orthorhombic AuAlBr4 (No. 65)
functional: PBE+D3(BJ)
enthalpy of formation: -0.76 eV atom⁻¹

monoclinic In3AuSn (No. 8), -2.4% biaxial strain in the (001) plane
functional: PBEsol
remark: doubtful
ΔE vs. the undeformed cell: 5.213 meV per atom

tetragonal PbTiO3 (No. 99)
functional: PBEsol
remark: doubtful
conduction-band effective mass: 0.77 mₑ

rhombohedral Cs2ZrCl3I3 (No. 160)
functional: PET-OMat-S (machine-learned potential)
cell volume per atom: 43.2 Å^3/atom

smithsonite (ZnCO3) (R-3c), -1.2% uniaxial strain along [0001]
functional: PET-MAD-S 1.6 (machine-learned potential)
cell volume per atom: 9.3 Å^3/atom
expt.: unstrained ZnCO3 (R-3c): volume 9.39 Å³/atom (diffraction)

trigonal ZrSiC2 (No. 156), +1% biaxial strain in the (0001) plane
functional: MACE-MPA-0 (machine-learned potential)
wavenumber of the lowest-lying optical phonon at the Brillouin zone centre (negative if imaginary): 28.94 cm-1

MgSnN2 (P3m1)
functional: PW91
bulk modulus K: 109 GPa

monoclinic SnSi5Ge6 (No. 6)
functional: PBE
cell length a: 6.973 Å
lattice constant b: 4.028 Å
c-axis length: 9.864 Å
mass per unit volume: 4.165 g cm⁻³
mean nearest-neighbour distance: 2.434 Å
angle between the a and c axes of the conventional cell: 90.01 deg

orthorhombic VW2NbS8 (No. 25), +1.6% biaxial strain in the (010) plane, other dimensions held
functional: PBE+D3(BJ)
net magnetization: 0.12 μB per atom

orthorhombic HfTi2SiO8 (No. 47)
functional: SevenNet-l3i5 (machine-learned potential)
bulk modulus K: 227 GPa

4H-Ge, +1% biaxial strain in the (0001) plane
functional: LDA
cell volume per atom: 22.2 Å^3/atom
expt.: unstrained Ge (Fd-3m): volume 22.64 Å³/atom (298 K, diffraction)

cubic SiIn (No. 225)
functional: PBE+D3(BJ)
remark: doubtful: it includes the strain energy of another functional's geometry
enthalpy of formation: 0.41 eV atom⁻¹

TiNbSi4 (F222)
functional: PBE
enthalpy of formation: -0.56 eV atom⁻¹

GeS2 (Ibam)
functional: r2SCAN+D3(BJ)
mass per unit volume: 2.930 g cm⁻³
mean nearest-neighbour distance: 2.227 Å
cell length a: 5.939 Å
lattice constant b: 8.915 Å
c-axis length: 5.855 Å
avg. NN distance at the Ge site (4 neighbors): 2.227 Å
expt.: GeS2 (orthorhombic, Fdd2): density 2.94 g/cm³ (287 K)

orthorhombic MnS (No. 36)
functional: PBEsol
cell volume per atom: 19.3 Å^3/atom
expt.: MnS (F-43m): volume 21.95 Å³/atom (diffraction)

ZrSeS (P3m1), on the lattice of SnSeS
functional: r2SCAN+D3(BJ)
direction-averaged hole mass m_h (harmonic mean): 0.348 mₑ